sinoite (Si₂N₂O), (010) biaxial strain, ε = -3.6% | GGA-PBE | strain energy 31.97 meV/atom | average in-plane stress (tensile positive) -11.31 GPa
Al₄PSbAs₂ (space group I4̄), (001) biaxial strain, ε = +1.6% | GGA-PBEsol | mean atomic volume 24.1 A^3/atom
anti-NiAs-type NbN, relaxed from the NiAs structure type | r²SCAN | mean atomic volume 10.8 A^3/atom [experiment: volume = 10.55 Å³/atom (diffraction)]
B2 YMg | optB86b-vdW (remark: without LO-TO splitting) | ω_max(Γ) 227 cm⁻¹
BaMoP₂O₈ (space group C2/m), (001) biaxial strain, ε = +1.6% | GGA-PBEsol | strain energy 2.493 meV/atom | average in-plane stress (tensile positive) 2.086 GPa
LiNbO3-type MgSiO₃, (0001) biaxial strain, ε = +2.4% | WC | average electron effective mass 0.40 mₑ
CdZnSnO₄ (space group Pmma), -1.5% axial strain in the [001] direction | SevenNet-l3i5 (machine-learned potential) | mean atomic volume 13.4 A^3/atom
Na3In (space group Fm-3m), on the lattice of Na3Hg | PET-OMat-S (machine-learned potential) | lowest zone-centre optic mode frequency (negative when imaginary) 82.45 cm⁻¹
rhombohedral MoS₂, +2.4% axial strain in the [112̄0] direction | r²SCAN | computed direct band gap 1.768 eV
CoPd₃Ni₂Si₃ (space group P3m1) | LDA (remark: doubtful: it includes the strain energy of another functional's geometry) | formation energy per atom -0.27 eV/atom
Sn₂Si₃CGe₄ (space group Imm2), (001) biaxial strain, ε = +1% | SCAN | N(E) within ~0.2 eV of EF 0.097 states/eV per atom
MgCd2SeTe2 (space group P3m1) | GGA-PBE | computed Eg 0.50 eV